Computed values

GFN1-xTB (tight binding) gives PbSi<sub>5</sub>N<sub>8</sub> (space group I-4, no. 82) a m<sub>e</sub>* of 0.94 m_0.
PET-OMAD-S (machine-learned potential) gives ordered Hf<sub>0.5</sub>Zr<sub>0.5</sub>N (space group P4/mmm, no. 123) a polycrystalline shear modulus in the Voigt-Reuss-Hill approximation of 145.6 GPa, a Hill Young's modulus E<sub>H</sub> of 366.9 GPa, a second-order elastic constant C<sub>11</sub> of 437.2 GPa, a second-order elastic constant C<sub>12</sub> of 224.8 GPa, a second-order elastic constant C<sub>13</sub> of 101.7 GPa and a second-order elastic constant C<sub>33</sub> of 564.8 GPa.
LDA predicts that spinel AlV<sub>2</sub>O<sub>4</sub> (space group Fd-3m, no. 227) (shear strain of +4.5% between the [110] and [001] directions) has a DOS within ~0.4 eV of E<sub>F</sub> of 0.602 states/eV per atom, a strain energy of 4.582 meV atom⁻¹ and a shear stress of 3.465 GPa.
MACE-MPA-0 (machine-learned potential) predicts that ZnLiF<sub>3</sub> (space group Cmcm, no. 63) (external pressure of 16 GPa) has a volume per atom of 9.1 Å³/atom.
PBEsol predicts that BaPbZrHfO6 (space group Pmmm) has a crystallographic density D<sub>x</sub> of 8.256 g/cm3, a mean distance to the closest neighbouring atom of 2.241 Å, a lattice parameter a of 4.150 Å, a cell length b of 5.866 Å, a length of lattice vector c of 5.867 Å and a ⟨d⟩ from the Hf site to its 6 NNs of 2.067 Å.
MACE-MPA-0 (machine-learned potential) predicts that 2H delafossite silver indium oxide has a softest optical mode frequency at q = 0 (negative if unstable) of 32.86 cm^-1.
In the lab, In0.5Ga0.5P (phase not stated) shows a band gap of 1.8 eV. LDA gives ordered In<sub>0.5</sub>Ga<sub>0.5</sub>P (space group P3m1, no. 156) a calculated band gap E<sub>g</sub> of 0.56 eV.
PBE predicts that AlGaS<sub>3</sub> (space group Cm, no. 8) has a calculated min. direct gap of 1.397 eV.
In experiments on In0.5Al0.5P (zincblende random alloy, F-43m), the smallest direct gap is 2.6 eV (film, low-temperature optical absorption). HSE06@PBE predicts that ordered In<sub>0.5</sub>Al<sub>0.5</sub>P (space group P3m1, no. 156) has a calculated band gap E<sub>g</sub> of 2.16 eV.
PBEsol gives a freestanding sheet of thallium gallium diselenide (remark: doubtful) an ionisation energy of 5.21 eV.
PET-MAD-S 1.6 (machine-learned potential) gives HfSiC<sub>2</sub> (space group P3m1, no. 156) (biaxial ε<sub>∥</sub> = -1.5%, (0001) plane) a volume per atom of 12.8 Å³/atom.
r²SCAN gives RuTaBa<sub>2</sub>O<sub>6</sub> (space group P4/mmm, no. 123) a DOS within ~0.2 eV of E<sub>F</sub> of 0.203 states/eV per atom, a spin polarization ratio near the Fermi energy of -79.70 % and a largest atomic spin magnetic moment of 0.802 μB.
rSCAN gives PdLi<sub>2</sub>H<sub>2</sub> (space group I4/mmm, no. 139) a DOS within ~0.2 eV of E<sub>F</sub> of 0.074 states/eV per atom.
PBE predicts that SnIr<sub>2</sub>Mg (space group Fm-3m, no. 225) has a calculated band gap E<sub>g</sub> of 0.00 eV.
MACE-MPA-0 (machine-learned potential) predicts that MoNb<sub>2</sub>Si<sub>6</sub> (space group C222, no. 21) has a volume per atom of 14.3 Å³/atom.
SCAN predicts that Fe2CoNiB2 (space group Fmm2) (+2.25% biaxial strain in the (001) plane) has a magnetic moment of 1.02 μB/atom.
PBEsol gives AuH (space group P6<sub>3</sub>mc, no. 186) a softest optical mode frequency at q = 0 (negative if unstable) of 15.79 cm^-1.
rigid-ion Morse (force field) predicts that Ca2ZrTiO6 (space group P4/mmm) has a softest optical mode frequency at q = 0 (negative if unstable) of -36.32 cm^-1.
r²SCAN gives GeSi<sub>2</sub>O<sub>6</sub> (space group C222, no. 21) (external pressure of 3 GPa) a calculated band gap E<sub>g</sub> of 5.38 eV.
rigid-ion Morse (force field) gives ordered Si<sub>0.75</sub>Ge<sub>0.25</sub>O<sub>2</sub> (space group C2, no. 5) (shear strain of +2.25% between the [010] and [001] directions) a strain energy of 1.379 meV atom⁻¹ and a shear stress of 1.355 GPa.
r²SCAN gives Mo<sub>5</sub>W (space group P4/mmm, no. 123) (-1.6% [001] uniaxial strain) a DOS within ~0.2 eV of E<sub>F</sub> of 0.490 states/eV per atom.
PET-OMAD-S (machine-learned potential) predicts that AuLa (space group Cmcm, no. 63) (shear strain of +6.75% between the [100] and [001] directions) (remark: doubtful: it relaxed to a cell whose proportions differ from the given one's by over 8%) has a strain energy of 8.820 meV atom⁻¹ and a shear stress of 1.676 GPa.
PET-OMat-S (machine-learned potential) gives TiZrHf<sub>2</sub>N<sub>4</sub> (space group Cm, no. 8) (biaxial ε<sub>∥</sub> = +1.6%, (001) plane) a strain energy of 8.182 meV atom⁻¹ and an average of the two in-plane principal stresses (tension taken as positive) of 7.090 GPa.
r²SCAN+rVV10 gives Pt<sub>2</sub>FeMn (space group I-4m2, no. 119) (-1% [001] uniaxial strain) a DOS within ~0.2 eV of E<sub>F</sub> of 0.498 states/eV per atom, an average band velocity magnitude at E<sub>F</sub> of 4.355 10⁵ m/s, a spin polarization ratio near the Fermi energy of 42.11 % and a largest atomic spin magnetic moment of 3.911 μB.